formula	symmetry	system	experiment	theory	remark	result
orthorhombic Si4Ta3V	Pmmm	-	-	GGA-PBEsol	-	electronic density of states near the Fermi level (within about 0.2 eV) 0.478 states/eV per atom
A15 AuTa3	-	-1.5% biaxial strain in the (110) plane	-	SevenNet-0 (machine-learned potential)	-	E(ε) − E(0) 4.627 meV/atom; mean in-plane stress (negative in compression) -2.753 GPa
monoclinic Li2S4ScTa	P2/m	-1.5% uniaxial strain along [010]	-	GGA-PBE	-	volume 16.8 Å^3/atom
trigonal Be3Cd3S5Te	P3m1	-	-	GGA-PBEsol	-	volume 20.4 Å^3/atom
rhombohedral BrClLiNa	R3m	-0.75% uniaxial strain along [0001]	-	GGA-PBE	-	average electron effective mass 0.39 m0
rhombohedral ordered Sc0.75Ga0.25N	R-3m	-	-	GGA-PBEsol	-	formation energy from the elements -1.57 eV atom⁻¹
tetragonal Ge2HfO8Zr	I-4	-	-	LAK	-	calculated E_g^dir 4.877 eV
monoclinic ordered Sn0.125Ge0.125Si0.75	Pm	-	-	GGA-PBE	-	calculated E_g^dir 0.316 eV
monoclinic ordered MoS1.5Se0.5	P21/m	+1.5% uniaxial strain along [010], other dimensions held	-	GFN1-xTB (tight binding)	doubtful: it relaxed to a cell whose proportions differ from the given one's by over 8%	hole effective mass m_h* harmonically averaged over directions 1.078 m0; E(ε) − E(0) 1.754 meV/atom; σ_uniaxial (tensile > 0) 2.000 GPa
FeGeSi	Fmmm	+3% biaxial strain in the (001) plane	-	GGA-PBEsol	-	calculated energy band gap 0.00 eV
tetragonal BiCl6LiRb2	P4/mmm	-	-	GGA-PBEsol	-	formation energy from the elements -1.55 eV atom⁻¹
tetragonal NbO6Sr2Ti	P4/mmm	+4.5% shear strain between [110] and [001]	-	r²SCAN	-	average nearest-neighbor distance ⟨d_NN⟩ 2.128 Å; minimum first-shell coordination distance d_min of Ti 1.978 Å; maximum first-shell bond length around titanium 1.991 Å
FeSe	-	isolated sheet, +2% biaxial strain in its plane	-	GGA-PBEsol	doubtful	electronic density of states near the Fermi level (within about 0.2 eV) 0.636 states/eV per atom; E(ε) − E(0) 6.999 meV/atom; mean in-plane stress (σ_xx + σ_yy)/2 (negative in compression) 1.630 N/m
tetragonal BaCaHf2O6	P4/mmm	-	-	GGA-PBE	-	calculated energy band gap 3.61 eV
Cr3Ge	Pm-3m	-	Cr3Ge (A15, Pm-3n): band gap 0 eV (a metal, no gap)	GGA-PBE	-	calculated energy band gap 0.00 eV
hexagonal NbSe2	P63/mmc	-	plasma energy 2.71 eV (in the basal plane, conductivity sum rule to 8), plasma energy 1.21 eV (along c, from the integrated optical conductivity, on a single crystal)	PBE+D3(BJ)	-	electronic density of states near the Fermi level (within about 0.2 eV) 0.859 states/eV per atom; Drude ħω_p (rms average over x, y and z) 3.245 eV; basal-plane Drude plasma energy ħω_p 3.515 eV; ω_p ∥ c 2.623 eV; ρ_0λ averaged over transport directions 14.85 10⁻¹⁶ Ω m²; resistivity–mean free path product in the basal plane 11.99 10⁻¹⁶ Ω m²
orthorhombic MoS8Ta2V	Pmm2	-	-	r²SCAN+D3(BJ)	-	formation energy from the elements -1.13 eV atom⁻¹
LaBiAl2O6	P-3m1	-	-	vdW-DF2	doubtful: it includes the strain energy of another functional's geometry	formation energy from the elements -2.84 eV atom⁻¹
WO3	Cmcm	+1.5% shear strain between [001] and [100]	-	GGA-PBE	-	softest optical mode frequency at q = 0 (negative if unstable) 68.70 1/cm
monoclinic ordered Ta0.25Nb0.75P	C2	-	-	r²SCAN	-	minimum first-shell coordination distance d_min of Nb 2.533 Å; maximum first-shell bond length around niobium 2.544 Å
tetragonal Ca2N2Zn	I4/mmm	+2.4% uniaxial strain along [110]	-	r²SCAN	-	softest optical mode frequency at q = 0 (negative if unstable) 146.8 1/cm; mean electronic dielectric constant ε_∞ 5.708; isotropically averaged refractive index n(λ → ∞) 2.389
tetragonal AsCu2PPb	P4mm	at 8 GPa	-	GGA-PBE	-	volume strain ε_V -10.55 %
rock-salt CNb	Fm-3m	on the lattice of NbN	unstrained CNb (Fm-3m): band gap 0 eV (a metal, no gap)	SCAN	-	calculated energy band gap 0.00 eV
cubic perovskite BaO3Ru	Pm-3m	at 2 GPa	-	optB86b-vdW	-	electronic density of states near the Fermi level (within about 0.2 eV) 0.680 states/eV per atom; degree of spin polarisation around E_F 1.89 %; maximum local spin moment 0.795 μ_B
monoclinic ordered Sn0.5Si0.5O2	P2	at 4.5 GPa	-	GGA-PBEsol	-	calculated E_g^dir 2.208 eV
Cs2LiLaCl6	I4/mmm	-	Cs2LiLaCl6 (elpasolite, Fm-3m): density 3.3 g/cm³ (single crystal, Ce-doped)	GGA-PBE	-	a-axis length 7.667 Å; c-axis length 10.84 Å; mass density 3.255 g/cm3; average nearest-neighbor distance ⟨d_NN⟩ 2.893 Å
monoclinic ordered TiSi0.625Ge0.375	C2/m	-3% biaxial strain in the (100) plane	-	optB88-vdW	-	volume 15.3 Å^3/atom
BN	F-43m	-	Knoop hardness 4500 kgf/mm² (cubic), longitudinal speed of sound 16420 m/s (zincblende, orientational average, from measured elastic moduli), transverse speed of sound 10.78 km/s (zincblende, orientational average, from measured elastic moduli), Debye temperature 1700 K (zincblende)	PET-OMat-S+D3(BJ) (machine-learned potential)	-	Vickers hardness H_V from an empirical formula 55.07 GPa; polycrystalline longitudinal elastic wave velocity v_l 15.67 km/s; polycrystalline transverse sound velocity 10.18 km/s; Θ_D (elastic) 1844 K
C16 FeZr2	-	-	-	PET-OMat-S (machine-learned potential)	-	softest optical mode frequency at q = 0 (negative if unstable) 82.93 1/cm
trigonal MgN2Sn	P3m1	-	-	MACE-MPA-0 (machine-learned potential)	-	volume 14.5 Å^3/atom
Sr2SnPbO6	P4/mmm	-	-	GGA-PBE	-	volume 14.8 Å^3/atom
monoclinic Al3B5N8	Cm	-2% uniaxial strain along [100]	-	r²SCAN	-	average electron effective mass 0.40 m0